Calculated properties

crystal  space group  theory  energy of Mn⁴⁺'s ²E line [eV]
InAlO3  R3m  a hybrid's calculation of manganese's light (HSE06 ΔSCF on r2SCAN+U's structure, scaled to measurement)  1.98